Calculated properties

We ran optB88-vdW on the tantalum niobium carbide TaNbC₂ (space group P4/mmm, no. 123) and found that its density of electronic states g(E) within roughly 0.2 eV on either side of the Fermi level is 0.344 states/eV per atom and its ⟨v_F⟩ is 8.392 10⁵ m/s.
We ran DFT (r2SCAN) on TaW₃ intermetallic (space group Cmmm, no. 65) and found that its density of electronic states g(E) within roughly 0.2 eV on either side of the Fermi level is 0.355 states/eV per atom, its ⟨v_F⟩ is 7.521 10⁵ m/s, its G_VRH is 128.1 GPa, its aggregate Young's modulus Y (VRH) is 334.6 GPa, its isotropically averaged Drude plasma energy is 6.562 eV and its mean ρ_0 × λ over crystal directions is 10.47 10⁻¹⁶ Ω m².
When purple plague (AuAl₂) (space group Fm3̄m, no. 225) (biaxial ε_∥ = -0.8%, (110) plane) is calculated with WC, the density of electronic states g(E) within roughly 0.2 eV on either side of the Fermi level is 0.301 states/eV per atom and the ⟨v_F⟩ is 10.78 10⁵ m/s.
As measured, MgB2 (P6/mmm) has a plasma energy of 6.3 eV (roughly, along c, from the spectral weight below 1.7 eV, at room temperature, by ellipsometry and reflectivity, on a single crystal). We ran DFT (r2SCAN) on hexagonal magnesium diboride (biaxial ε_∥ = -1.6%, (112̄0) plane) and found that its density of electronic states g(E) within roughly 0.2 eV on either side of the Fermi level is 0.217 states/eV per atom, its ⟨v_F⟩ is 8.803 10⁵ m/s, its isotropically averaged Drude plasma energy is 7.269 eV, its mean ρ_0 × λ over crystal directions is 8.951 10⁻¹⁶ Ω m², its total energy per atom referenced to zero strain is 6.157 meV atom⁻¹ and its average in-plane normal stress (+ tensile, − compressive) is -6.764 GPa.
We ran RPBE on MgCu2-type HfMo₂ and found that its density of electronic states g(E) within roughly 0.2 eV on either side of the Fermi level is 0.537 states/eV per atom.
We ran AM05 on the calcium aluminum germanide CaAl₂Ge₂ (space group P3̄m1, no. 164) and found that its density of electronic states g(E) within roughly 0.2 eV on either side of the Fermi level is 0.117 states/eV per atom.
When Mo2CAl (space group P-6m2) is calculated with DFT-PBE, the density of electronic states g(E) within roughly 0.2 eV on either side of the Fermi level is 0.593 states/eV per atom and the ⟨v_F⟩ is 3.512 10⁵ m/s.
When θ-TaN (space group P-6m2) (+1.5% uniaxial strain along [0001]) is calculated with DFT-PBE, the density of electronic states g(E) within roughly 0.2 eV on either side of the Fermi level is 0.034 states/eV per atom, the total energy per atom referenced to zero strain is 5.558 meV atom⁻¹ and the uniaxial tensile stress (negative in compression) is 10.92 GPa.
We ran DFT (r2SCAN) on B2 titanium monoaluminide (space group Pm3̄m, no. 221) (constrained to the TiMo lattice) and found that its density of electronic states g(E) within roughly 0.2 eV on either side of the Fermi level is 0.901 states/eV per atom, its ⟨v_F⟩ is 3.268 10⁵ m/s, its isotropically averaged Drude plasma energy is 4.530 eV and its mean ρ_0 × λ over crystal directions is 8.978 10⁻¹⁶ Ω m².
When L11 PtCu (space group R-3m) (+1.5% uniaxial strain along [0001]) is calculated with DFT-PBEsol (remark: doubtful), the density of electronic states g(E) within roughly 0.2 eV on either side of the Fermi level is 0.416 states/eV per atom.
We ran MS2 on YHg₂ intermetallic (space group P6/mmm, no. 191) (constrained to the LaHg₂ lattice) and found that its density of electronic states g(E) within roughly 0.2 eV on either side of the Fermi level is 0.640 states/eV per atom and its ⟨v_F⟩ is 5.943 10⁵ m/s.
When VNbCN (space group P3m1, no. 156) is calculated with DFT (r2SCAN), the density of electronic states g(E) within roughly 0.2 eV on either side of the Fermi level is 0.502 states/eV per atom and the ⟨v_F⟩ is 3.557 10⁵ m/s.